Calculated properties

| compound | space group | system | functional | remark | result | expt. |
|---|---|---|---|---|---|---|
| Pd2Si5GeP4 | No. 1 | -3% strain applied along the [010] axis | PBEsol0 | - | calculated smallest direct gap 1.949 eV | - |
| AgSbS2 | No. 62 | - | MACE-MPA-0+D3(BJ) (machine-learned potential) | - | formation energy -0.26 eV/atom | AgSbS2 (phase not stated): formation enthalpy = -103 kJ/mol (298 K, EMF) |
| MgCd3SSe3 | No. 156 | - | DFT (PBEsol) | - | volume 26.8 Å³/atom | - |
| SbGaO2S | P4mm | - | DFT-LDA | - | hole mass (harmonic mean over directions) 0.523 m_e; shear modulus (Hill average) 41.31 GPa; Young's modulus (Hill average) 110.4 GPa; elastic constant C11 197.4 GPa; elastic constant C12 133.5 GPa | - |
| Li2CrI4 | C2/m | - | hybrid DFT (HSE06) | - | volume 30.8 Å³/atom | - |
| ScY3O6 | No. 146 | - | DFT (r2SCAN) | - | volume 13.7 Å³/atom | - |
| β-Nb2C | P-31m | at 9 GPa | PET-OMat-S (machine-learned potential) | - | volume 13.8 Å³/atom | - |
| PdRu3Sc4 | No. 123 | - | GAM | - | density of states within about 0.4 eV of the Fermi level 0.693 states/eV per atom | - |
| CoCr8 | No. 139 | - | DFT (r2SCAN) | doubtful | volume 11.4 Å³/atom | - |
| MnCu2Zn | P4/mmm | - | BEEF-vdW | - | density of states within about 0.4 eV of the Fermi level 0.618 states/eV per atom; largest spin moment on one atom 3.224 μB | - |
| cubic ZnO2 | - | -1.5% strain applied along the [111] axis | RS-DDH | doubtful: the k-points may have missed a band edge, or a crossing of bands | calculated band gap 5.19 eV | ZnO2 (Pa-3): band gap = 4.6 eV (nanostructure, optical absorption) |
| CuRhTi6 | No. 47 | - | DFT (r2SCAN) | - | density 5.961 g/cm³; mean distance to the nearest neighbour 2.709 Å | - |
| SnTe3 | No. 63 | - | DFT-LDA | doubtful: it relaxed to a cell whose proportions differ from the given one's by over 8% | volume 30.4 Å³/atom | - |
| WNb5Si4 | No. 123 | - | PET-OMat-S (machine-learned potential) | - | bulk modulus 175 GPa | - |
| BeSiAs2 | No. 38 | - | DFT (PBEsol) | without LO-TO splitting | highest zone-center phonon 584 cm-1 | - |
| MoWS3Te | - | 2D sheet, +1.6% in-plane biaxial strain | DFT (r2SCAN) | doubtful | ionization potential 5.93 eV | - |
| AlLiSe2 | No. 122 | - | hybrid DFT (HSE06) | - | formation energy -1.25 eV/atom | - |
| Mg4CsN2As | No. 123 | - | DFT (r2SCAN) | - | onset of strong absorption (10 per μm) 2.825 eV; reflectance at 589 nm 20.22 %; refractive index at 589 nm 2.626; extinction coefficient at 589 nm 0.136; refractive index at 193 nm 1.773; extinction coefficient at 193 nm 1.532 | - |
| Al3CoMo2 | No. 166 | - | DFT (PBEsol) | - | volume 13.5 Å³/atom | - |
| monoclinic WMgO4 | - | -0.75% strain applied along the [100] axis | DFT (PBEsol) | - | lattice constant a 4.654 Å; lattice constant b 5.698 Å; lattice constant c 4.941 Å; density 6.898 g/cm³; mean distance to the nearest neighbour 1.881 Å; shortest distance from W to its first shell of neighbours 1.804 Å | WMgO4 (P2/c): a = 4.689, b = 5.675, c = 4.929 Å (on the paper's own axes); unstrained WMgO4 (P2/c): density = 6.89 g/cm³ |
| Cd4HgS2Te3 | No. 160 | - | Stillinger-Weber (force field) | - | lowest optical phonon at the zone centre (negative if imaginary) 31.32 cm⁻¹ | - |
| AlIn5N3P3 | No. 156 | - | DFT (r2SCAN) | - | density of states within about 0.4 eV of the Fermi level 0.052 states/eV per atom | - |
| Pb2SnS3 | Pmmn | - | hybrid DFT (HSE06) | doubtful: it includes the strain energy of another functional's geometry | formation energy -0.48 eV/atom | - |
| Zn2SeTe | No. 160 | R3m ordering, 38% unlike pairs | DFT (PBEsol) | - | energy relative to the R3m order with 25% unlike pairs 0.906 meV/atom | - |
| Sn2Au2Co | No. 156 | - | DFT (PBEsol) | without LO-TO splitting | highest zone-center phonon 185 cm-1 | - |
| ZrPt2TeSe5 | No. 8 | - | MACE-MPA-0 (machine-learned potential) | - | lowest optical phonon at the zone centre (negative if imaginary) 23.62 cm⁻¹ | - |
| BiSbSe2Te | No. 166 | - | HSE06+D3 | - | calculated smallest direct gap 1.080 eV | BiSbSe2Te (tetradymite solid solution, R-3m): band gap = 0.3 eV (77 K, scanning tunneling spectroscopy) |
| C25H23NO | No. 5 | - | DD-r2SCANH | - | calculated smallest direct gap 3.891 eV | - |
| Al3GaInP5 | No. 160 | +1.2% (0001) biaxial strain | DFT (r2SCAN) | - | electron effective mass 0.36 m_e | - |
| CdHg2Zn2Se5 | R3m | on the lattice of CdHg2Zn2S5 | Stillinger-Weber (force field) | - | bulk modulus 86 GPa | - |
| Pt3Fe3Mn2 | No. 160 | under 3 GPa | DFT (r2SCAN) | - | volume 13.9 Å³/atom | - |
| TiCrSiC3 | No. 156 | fixed WTiSiC3 cell | WC | - | calculated band gap 0.00 eV | - |